Q: What does r²SCAN shifted to the HSE06 gap give for δ-bismuth triborate?
A: The refractive index n (λ → ∞) is 2.00, the ε_inf is 4.00, the n(589 nm) is 2.04, the long-wavelength birefringence is 0.024, the Δn(589 nm) is 0.027 and the Abbe number (νd) is 39.
Experimentally, BiB3O6 (C2) has a refractive index of 1.784 (single crystal, at 1064 nm, middle principal value, 298 K). Experimentally, BiB3O6 (monoclinic, C2) has an electronic permittivity of 2.9 (single crystal, along b, 300 K, polarized IR reflectivity).

Task: estimate the r²SCAN shifted to the HSE06 gap result for RbBaBF6 (space group P1).
Answer: refractive index n (λ → ∞) 1.44, ε_inf 2.07, n(589 nm) 1.44, long-wavelength birefringence 0.012, Δn(589 nm) 0.013 and Abbe number (νd) 110

Q: What does r²SCAN shifted to the HSE06 gap give for low-cristobalite aluminium phosphate?
A: The refractive index n (λ → ∞) is 1.46, the ε_inf is 2.13, the n(589 nm) is 1.47, the long-wavelength birefringence is 0.006, the Δn(589 nm) is 0.006 and the Abbe number (νd) is 90.
As measured, AlPO4 (P3221) has an electronic permittivity of 2.35 (along c, optical value quoted from Weber's handbook). As measured, AlPO4 (berlinite, P3121) has a refractive index of 1.524 (mean of ordinary and extraordinary indices, wavelength not clearly stated).

Q: What does r²SCAN shifted to the HSE06 gap+SOC give for CdGaAlTe4 (space group I-4)?
A: The refractive index n (λ → ∞) is 2.82, the ε_inf is 7.93, the n(589 nm) is 3.24, the long-wavelength birefringence is 0.009, the Δn(589 nm) is 0.066 and the direct absorption onset at α = 1 μm⁻¹ is 1.99 eV.

Q: What does r²SCAN shifted to the HSE06 gap give for PmNdLi2Se4 (space group P2/m)?
A: The refractive index n (λ → ∞) is 2.51, the ε_inf is 6.28, the n(589 nm) is 2.72, the long-wavelength birefringence is 0.109, the Δn(589 nm) is 0.144 and the direct absorption onset at α = 1 μm⁻¹ is 3.08 eV.

Task: estimate the r²SCAN+rVV10 shifted to the HSE06 gap result for AmTlBr3 (space group Cmcm).
Answer: refractive index n (λ → ∞) 2.13, ε_inf 4.52, n(589 nm) 2.35, long-wavelength birefringence 0.127, Δn(589 nm) 0.297 and direct absorption onset at α = 1 μm⁻¹ 1.72 eV

Q: What does r²SCAN+rVV10 shifted to the HSE06 gap give for MgYCsSe3 (space group Cmcm)?
A: The refractive index n (λ → ∞) is 2.18, the ε_inf is 4.77, the n(589 nm) is 2.30, the long-wavelength birefringence is 0.086, the Δn(589 nm) is 0.116 and the Abbe number (νd) is 14.

Q: What does r²SCAN shifted to the HSE06 gap give for RbSO2F (rubidium fluorosulfite) (space group P2_1/m)?
A: The refractive index n (λ → ∞) is 1.54, the ε_inf is 2.36, the n(589 nm) is 1.55, the long-wavelength birefringence is 0.118, the Δn(589 nm) is 0.125 and the Abbe number (νd) is 52.

Task: estimate the r²SCAN shifted to the HSE06 gap result for IrAgS2 (space group P2_1/m).
Answer: refractive index n (λ → ∞) 3.11, ε_inf 9.67, n(589 nm) 3.87, long-wavelength birefringence 0.033, Δn(589 nm) 0.571 and direct absorption onset at α = 1 μm⁻¹ 2.10 eV

Q: What does r²SCAN shifted to the HSE06 gap give for wurtzite lithium bromide?
A: The refractive index n (λ → ∞) is 1.66, the ε_inf is 2.75, the n(589 nm) is 1.68, the long-wavelength birefringence is 0.005, the Δn(589 nm) is 0.006 and the Abbe number (νd) is 40.
Experiment gives LiBr (Fm-3m) an electronic permittivity of 3.2 (table mostly at 300 K). Experiment gives LiBr (NaCl type, Fm-3m) a refractive index of 1.784 (at 589 nm, 291 K).

Task: estimate the r²SCAN+U+rVV10 shifted to the HSE06 gap result for MoOCl3 (molybdenum oxytrichloride) (space group P2_1/c).
Answer: refractive index n (λ → ∞) 2.08, ε_inf 4.31, n(589 nm) 2.18, long-wavelength birefringence 0.118, Δn(589 nm) 0.151 and direct absorption onset at α = 1 μm⁻¹ 2.81 eV

Task: estimate the r²SCAN+rVV10 shifted to the HSE06 gap result for ScPdKCl6 (space group P312).
Answer: refractive index n (λ → ∞) 1.81, ε_inf 3.28, n(589 nm) 1.87, long-wavelength birefringence 0.049, Δn(589 nm) 0.061 and direct absorption onset at α = 1 μm⁻¹ 2.81 eV

Q: What does r²SCAN shifted to the HSE06 gap give for CeCaLi2F8 (space group I-4)?
A: The refractive index n (λ → ∞) is 1.56, the ε_inf is 2.45, the n(589 nm) is 1.59, the long-wavelength birefringence is 0.032, the Δn(589 nm) is 0.037 and the Abbe number (νd) is 32.

Task: estimate the r²SCAN shifted to the HSE06 gap result for Sr3Sc2O5Cl2 (space group I4/mmm).
Answer: refractive index n (λ → ∞) 1.86, ε_inf 3.44, n(589 nm) 1.88, long-wavelength birefringence 0.011, Δn(589 nm) 0.012 and Abbe number (νd) 45

Task: estimate the r²SCAN+U shifted to the HSE06 gap result for MoMnF5 (space group C2/c).
Answer: refractive index n (λ → ∞) 1.57, ε_inf 2.47, n(589 nm) 1.59, long-wavelength birefringence 0.039, Δn(589 nm) 0.043 and Abbe number (νd) 44

Q: What does r²SCAN shifted to the HSE06 gap give for Au2BaO2 (space group I4_1/amd)?
A: The refractive index n (λ → ∞) is 2.41, the ε_inf is 5.81, the n(589 nm) is 2.57, the long-wavelength birefringence is 0.001, the Δn(589 nm) is 0.022 and the direct absorption onset at α = 1 μm⁻¹ is 2.70 eV.